Simulation summary

According to MACE-MPA-0 (machine-learned potential), rock-salt ZrC (space group Fm-3m) (remark: without LO-TO splitting) has a highest zone-center phonon of 359 cm-1. Measurements on it find a zone-centre TO phonon of 13 THz (zone-centre optical mode, TO and LO not distinguished).
At the DFT (PBEsol) level, fluorite CdF2 (space group Fm-3m, No. 225) (remark: without LO-TO splitting) shows a highest zone-center phonon of 304 cm-1. Experiment gives it a highest zone-centre phonon of 315 cm⁻¹ (300 K, Raman scattering).
According to DFT (PBEsol), TaSiB2 (space group R-3m, No. 166) (remark: without LO-TO splitting) has a highest zone-center phonon of 602 cm-1.
According to r2SCAN meta-GGA, MoRuCo2 (space group P4/mmm) (remark: without LO-TO splitting) has a highest zone-center phonon of 239 cm-1.
At the r2SCAN meta-GGA level, BGaP2 (space group R3m) (remark: without LO-TO splitting) shows a highest zone-center phonon of 730 cm-1.
At the DFT (PBEsol) level, CdHgS2 (space group P-4m2) (remark: without LO-TO splitting) shows a highest zone-center phonon of 279 cm-1.
According to MACE-MPA-0 (machine-learned potential), TaNbW2 (space group P4/mmm) (remark: without LO-TO splitting) has a highest zone-center phonon of 221 cm-1.
According to DFT (PBEsol), diamond (C) (pressurized to 16 GPa) (remark: without LO-TO splitting) has a highest zone-center phonon of 1353 cm-1. Experimentally, C (diamond, Fd-3m) at ambient pressure has a highest zone-centre phonon of 1332 cm⁻¹ (single crystal, T2g, Raman).
At the DFT (PBEsol) level, zinc-blende BeS (space group F-43m) (+3% uniaxial strain along [111]) (remark: without LO-TO splitting) shows a highest zone-center phonon of 572 cm-1.
According to r2SCAN meta-GGA, AlB2-type NbB2 (space group P6/mmm) (+2% uniaxial strain along [11-20]) (remark: without LO-TO splitting) has a highest zone-center phonon of 791 cm-1.
According to DFT (PBEsol), cubic perovskite CsHgF3 (space group Pm-3m) (remark: without LO-TO splitting) has a highest zone-center phonon of 353 cm-1.
According to PET-OMat-S (machine-learned potential), Cu2O (space group Pn-3m) (remark: without LO-TO splitting) has a highest zone-center phonon of 618 cm-1. In experiments on it, the highest zone-centre phonon is 605 cm⁻¹ (cuprite, single crystal, infrared reflectance with Kramers-Kronig transformation).
At the DFT (PBEsol) level, cubic K2SiF6 (remark: without LO-TO splitting) shows a highest zone-center phonon of 724 cm-1. Measurements on it find a highest zone-centre phonon of 722 cm⁻¹ (cubic, powder, infrared and INS).
At the r2SCAN meta-GGA level, Na2Zn (space group I4/mcm, No. 140) (remark: without LO-TO splitting) shows a highest zone-center phonon of 229 cm-1.
At the SevenNet-0 (machine-learned potential) level, sphalerite (ZnS) (remark: without LO-TO splitting) shows a highest zone-center phonon of 233 cm-1. As measured, it has a highest zone-centre phonon of 277.5 cm⁻¹ (16 K, Raman scattering).
According to r2SCAN meta-GGA, cubic ReO3 (space group Pm-3m, No. 221) (remark: without LO-TO splitting) has a highest zone-center phonon of 709 cm-1.
At the PET-MAD-S 1.6 (machine-learned potential) level, Pd2AuInSn (space group P3m1, No. 156) (remark: without LO-TO splitting) shows a highest zone-center phonon of 203 cm-1.
According to DFT-LDA, cubic CdTe (+2% equibiaxial strain in (001)) (remark: without LO-TO splitting) has a highest zone-center phonon of 147 cm-1. Measurements on unstrained CdTe (F-43m) find a highest zone-centre phonon of 141 cm⁻¹ (Raman scattering).
At the DFT (PBEsol) level, BaAlGe (space group I41md, No. 109) (remark: without LO-TO splitting) shows a highest zone-center phonon of 295 cm-1.
At the DFT (PBEsol) level, CaNi2Ge2 (space group I4/mmm, No. 139) (remark: without LO-TO splitting) shows a highest zone-center phonon of 263 cm-1.
At the DFT (PBEsol) level, half-Heusler ScAuSn (space group F-43m, No. 216) (pressurized to 0.5 GPa) (remark: without LO-TO splitting) shows a highest zone-center phonon of 210 cm-1.
At the MS2 level, hexagonal Li3P (space group P63/mmc, No. 194) (remark: without LO-TO splitting) shows a highest zone-center phonon of 501 cm-1.
At the DFT (PBE) level, rocksalt YSe (remark: without LO-TO splitting) shows a highest zone-center phonon of 201 cm-1.
At the DFT (PBEsol) level, MgZnSe2 (space group R-3m) (+3.38% shear strain between [11-20] and [0001]) (remark: without LO-TO splitting) shows a highest zone-center phonon of 270 cm-1.
According to DFT (PBE), NaCl-type LaS (-0.8% equibiaxial strain in (001)) (remark: without LO-TO splitting) has a highest zone-center phonon of 262 cm-1.
At the DFT (PBEsol) level, stishovite (SiO2) (under uniaxial strain of -2.4% in the [110] direction) (remark: without LO-TO splitting) shows a highest zone-center phonon of 959 cm-1. In the lab, unstrained SiO2 (P42/mnm) shows a highest zone-centre phonon of 966.2 cm⁻¹ (Raman).
At the PET-OMAD-S (machine-learned potential) level, defect chalcopyrite CdGa2Se4 (space group I-4) (remark: without LO-TO splitting) shows a highest zone-center phonon of 249 cm-1. In the lab, it shows a highest zone-centre phonon of 257 cm⁻¹ (single crystal, room-temperature Raman).
At the DFT (PBEsol) level, HfSiSe4 (space group I41/amd, No. 141) (remark: without LO-TO splitting) shows a highest zone-center phonon of 465 cm-1.
At the DFT (PBE) level, HfZrCO (space group P4/mmm, No. 123) (remark: without LO-TO splitting) shows a highest zone-center phonon of 537 cm-1.
According to DFT-LDA, fluorite-type LaH2 (space group Fm-3m, No. 225) (remark: without LO-TO splitting) has a highest zone-center phonon of 983 cm-1.
At the DFT (PBEsol) level, VAs (space group P63/mmc, No. 194) (remark: without LO-TO splitting) shows a highest zone-center phonon of 310 cm-1.
At the r2SCAN meta-GGA level, NbWMo2 (space group Fm-3m, No. 225) (remark: without LO-TO splitting) shows a highest zone-center phonon of 252 cm-1.